Simulation summary

When YScNb2O8 (yttrium scandium niobium oxide) (P2) (-0.75% biaxial strain in the (001) plane) is calculated with MACE-MPA-0 (machine-learned potential), the atomic volume is 13 Å³ per atom.
When intermetallic ThGa (Cmcm) is calculated with PET-OMat-S (machine-learned potential), the atomic volume is 26 Å³ per atom. Experiment gives ThGa (Pnma) a volume of 25.58 Å³/atom (diffraction).
When Fe2Co3Pt3 (P4mm) is calculated with EAM (force field), the atomic volume is 12 Å³ per atom.
When matlockite-type BiOI is calculated with LDA, the atomic volume is 24 Å³ per atom. In the lab, it shows a volume of 24.16 Å³/atom (diffraction).
We ran r2SCAN on SnGeSi12 (R3m) and found that its atomic volume is 21 Å³ per atom.
When BiTiO3 (bismuth titanium oxide) (P4mm) is calculated with rev-vdW-DF2, the atomic volume is 13 Å³ per atom.
When ordered PbSnTe0.5S0.5Se (P4/mmm) (+1.5% biaxial strain in the (100) plane) is calculated with LDA, the atomic volume is 28 Å³ per atom.
We ran PBEsol on InSb-I and found that its atomic volume is 35 Å³ per atom. Measurements on it find a volume of 34.12 Å³/atom (diffraction).
We ran PBEsol on Pb4SnS3Se2 (I4mm) and found that its atomic volume is 26 Å³ per atom.
When face-centered cubic Ag is calculated with WC, the atomic volume is 17 Å³ per atom. In experiments on it, the volume is 17.05 Å³/atom (293 K, diffraction).
We ran GFN1-xTB (tight binding) on InGa2N3 (I-4m2) (-2% biaxial strain in the (001) plane) and found that its atomic volume is 14 Å³ per atom.
We ran PET-MAD-S 1.6 (machine-learned potential) on Al3P2As (Pmm2) and found that its atomic volume is 21 Å³ per atom.
We ran rVV10 on TlPbI3 (thallium lead iodide) (Pm-3m) and found that its atomic volume is 50 Å³ per atom. Experiment gives TlPbI3 (Cmcm) a volume of 40.81 Å³/atom (diffraction).
We ran MACE-MPA-0 (machine-learned potential) on rock-salt SrTe (Fm-3m) (+1.6% biaxial strain in the (001) plane) and found that its atomic volume is 39 Å³ per atom.
We ran SevenNet-0 (machine-learned potential) on fluorite-type CoSi2 (Fm-3m) (-3% biaxial strain in the (001) plane) and found that its atomic volume is 13 Å³ per atom. When unstrained CoSi2 (Fm-3m) is measured, the volume is 12.87 Å³/atom (diffraction).
We ran LDA on CsAsI4 (Cmmm) and found that its atomic volume is 46 Å³ per atom.
When intermetallic PtNiAl3 (P3m1) (at 12 GPa) is calculated with TPSS, the atomic volume is 14 Å³ per atom.
We ran PBE on fluorite TiO2 (at 6 GPa) and found that its atomic volume is 9 Å³ per atom. As measured, TiO2 (P42/mnm) at ambient pressure has a volume of 10.39 Å³/atom (diffraction).
When HfVO4 (hafnium vanadium oxide) (Pmmn) (at 8 GPa) is calculated with LDA+U, the atomic volume is 9 Å³ per atom.
We ran PBEsol on Pb2Si4C3Ge3 (P3m1) and found that its atomic volume is 18 Å³ per atom.
When CuAlTi2O6 (copper aluminum titanium oxide) (R3) (-1.2% biaxial strain in the (0001) plane) is calculated with MACE-MPA-0 (machine-learned potential), the atomic volume is 10 Å³ per atom.
When w-BN (P6_3mc) is calculated with PBEsol, the atomic volume is 6 Å³ per atom. When BN (F-43m) is measured, the volume is 5.91 Å³/atom (diffraction).
When hcp Ni (P63/mmc) (+3% biaxial strain in the (0001) plane) is calculated with revPBE, the atomic volume is 11 Å³ per atom. As measured, unstrained Ni (Fm-3m) has a volume of 10.94 Å³/atom (diffraction).
We ran LDA on AgCuS (silver copper sulfide) (Cmcm) (-2.4% biaxial strain in the (010) plane) (remark: doubtful: it relaxed to a cell whose proportions differ from the given one's by over 8%) and found that its atomic volume is 16 Å³ per atom. Experimentally, unstrained AgCuS (Cmcm) has a volume of 18.00 Å³/atom (diffraction).